DFT results

Task: estimate the HSE06 result for EuH6MgRu in F-43m.
Answer: calculated electronic band gap 1.59 eV

In experiments on CuPd (Pm-3m), the band gap is 0 eV (metallic, no gap).
Q: What does r²SCAN give for B2 CuPd?
A: The calculated electronic band gap is 0.00 eV.

Q: What does r2SCAN+rVV10 give for La2TeZn in Cmcm?
A: The calculated electronic band gap is 0.00 eV.

Q: What does HSE06 give for BaGdLiO3 in Cmcm?
A: The calculated electronic band gap is 4.41 eV.

Q: What does r²SCAN give for BaCuIn3 in I4mm?
A: The calculated electronic band gap is 0.00 eV.

Task: estimate the HSE06 result for C18H28CoF6O6 in P-1.
Answer: calculated electronic band gap 3.76 eV

Task: estimate the r2SCAN+rVV10 result for Po4Ra5S in Immm.
Answer: calculated electronic band gap 1.91 eV

Q: What does HSE06 give for Ba3Nb2O7 in Cmmm?
A: The calculated electronic band gap is 0.00 eV.

Q: What does HSE06 give for BiMnRuO6 in P42nm?
A: The calculated electronic band gap is 0.14 eV.

Q: What does r2SCAN+rVV10 give for C2H8CdCl3N in P21/c?
A: The calculated electronic band gap is 4.80 eV.

Task: estimate the HSE06 result for HoLaPdTe3 in P21/m (remark: 4f levels left out).
Answer: calculated electronic band gap 0.07 eV

Q: What does HSE06 give for F6GdK2Rb in C2/m?
A: The calculated electronic band gap is 7.85 eV.

Task: estimate the r²SCAN result for TiW in P21/m.
Answer: calculated electronic band gap 0.00 eV

Task: estimate the HSE06 result for CdI8Na6 in Fm-3m.
Answer: calculated electronic band gap 3.50 eV

In the lab, Bi3O4Cl (C2/c) shows a band gap of 3.16 eV (powder, optical absorption edge).
Task: estimate the HSE06 result for Bi3O4Cl in P4/mmm.
Answer: calculated electronic band gap 1.96 eV

Q: What does r2SCAN+U+rVV10 give for O2TeV in C2/m?
A: The calculated electronic band gap is 0.00 eV.

Task: estimate the HSE06 result for Bi3BS6 in Cmc21.
Answer: calculated electronic band gap 1.96 eV

Task: estimate the HSE06 result for Cs2SeSiTe2 in C2/m.
Answer: calculated electronic band gap 2.53 eV

Task: estimate the r2SCAN+rVV10 result for AsCl6NaTl2 in R-3.
Answer: calculated electronic band gap 3.48 eV

Q: What does HSE06 give for MgO12Pu3Rb4 in Im-3m?
A: The calculated electronic band gap is 2.03 eV.

Q: What does HSE06 give for C4H8Br2CdN8 in P21/c?
A: The calculated electronic band gap is 4.74 eV.

Task: estimate the HSE06 result for FrS2Sc in R-3m.
Answer: calculated electronic band gap 2.53 eV

Task: estimate the r2SCAN+rVV10 result for Ag2Br2ILi in Cmc21.
Answer: calculated electronic band gap 2.46 eV

Q: What does HSE06 give for NiAlTe in R3m?
A: The calculated electronic band gap is 0.00 eV.